Calculated properties

GeHfO4 (P21/c) by GGA-PBE → volume 11.2 Å³ per atom [measured: GeHfO4 (I41/a): volume 10.34 Å³/atom (diffraction)]
AgGaTe2 (Fdd2) by PBE+D3(BJ) → volume 30.6 Å³ per atom [measured: AgGaTe2 (I-42d): volume 29.51 Å³/atom (diffraction)]
Ti3ZrO8 (Cm, monoclinic) by GFN1-xTB (tight binding) → hole mass (harmonic mean over directions) 3.276 m_e
Mg2ZnS3 (P-3m1) by GGA-PBEsol → static permittivity 23.4